Bi$_{10}$La$_{6}$NbZr (space group P$\bar{3}$1m, trigonal) was studied in GGA-PBEsol, where its formation energy equals -0.82 eV/atom. Sb$_{4}$SiTe$_{7}$ (space group P$\bar{3}$m1, trigonal) (+2.4% biaxial strain in the (0001) plane) was studied in HSE12s, where its computed E$_{gap}$ equals 0.37 eV. Within GGA-PBEsol, Co$_{2}$Pd$_{3}$ (space group Cmmm, orthorhombic) (spins parallel) is found to have a net magnetization of 0.94 Bohr magnetons per atom. Within r²SCAN, NiRuSc$_{2}$ (space group Fm$\bar{3}$m, cubic) is found to have a density of states within about 0.2 eV of the Fermi energy of 0.409 states/eV per atom and a mean Fermi velocity ⟨v$_{F}$⟩ of 4.513 10⁵ m/s. Pt5S2Se4Te4 (space group P3m1) was studied in r²SCAN+D3(BJ) (remark: doubtful), where its c-axis length equals 25.66 angstrom. Within LDA, Ag$_{4}$Ca$_{2}$In$_{3}$Mg (space group P$\bar{4}$m2, tetragonal) is found to have a density of states within about 0.2 eV of the Fermi energy of 0.508 states/eV per atom. C$_{2}$CrHf$_{4}$N$_{3}$ (space group I4mm, tetragonal) was studied in GGA-PBEsol (remark: not the ground state), where its formation energy equals -1.25 eV/atom. Si (silicon) was studied in GGA-PBEsol, where its average volume per atom equals 20.1 Å³/atom. In experiments on Si (Fd-3m), the volume is 20.02 Å³/atom (298 K, diffraction). Within M11-L, ordered Sr$_{0.5}$Ca$_{0.5}$N$_{2}$ (space group C2, monoclinic) (at 4 GPa) is found to have a density of states within about 0.2 eV of the Fermi energy of 0.443 states/eV per atom. C$_{6}$H$_{11}$I$_{3}$N$_{2}$O (space group P2$_{1}$/c, monoclinic) (at 2 GPa) was studied in PET-OMat-S (machine-learned potential), where its average volume per atom equals 12.7 Å³/atom. In the lab, C6H11I3N2O (P21/c) at ambient pressure shows a volume of 13.64 Å³/atom (150 K, diffraction). XeF$_{4}$ (xenon tetrafluoride) (space group I4/m, tetragonal) (at 2 GPa) was studied in r²SCAN+D3(BJ), where its average volume per atom equals 14.2 Å³/atom. Within BLYP, Ba$_{2}$Mg$_{6}$Si$_{2}$Sn (space group Cm, monoclinic) is found to have a density of states within about 0.4 eV of the Fermi energy of 0.372 states/eV per atom. Within BEEF-vdW, Cu2HgSnS4 (space group Aem2) is found to have a density of states within about 0.4 eV of the Fermi energy of 0.228 states/eV per atom. FeIr$_{7}$ (space group Fm$\bar{3}$m, cubic) was studied in MACE-MPA-0 (machine-learned potential) (remark: not the ground state), where its formation energy equals -0.03 eV/atom. Within r²SCAN, CdHg$_{4}$Se$_{2}$Te$_{4}$Zn (space group C2, monoclinic) is found to have a computed smallest valence-to-conduction band gap at the same k-point of 1.470 eV. Within r²SCAN, Ir$_{2}$VZn (space group P4/mmm, tetragonal) is found to have a density of states within about 0.2 eV of the Fermi energy of 0.720 states/eV per atom, a mean Fermi velocity ⟨v$_{F}$⟩ of 5.050 10⁵ m/s, a G$_{Hill}$ of 95.56 GPa, a Hill-averaged Young's modulus of 252.7 GPa, an elastic stiffness constant C$_{11}$ of 390.9 GPa and an elastic stiffness constant C$_{12}$ of 135.3 GPa.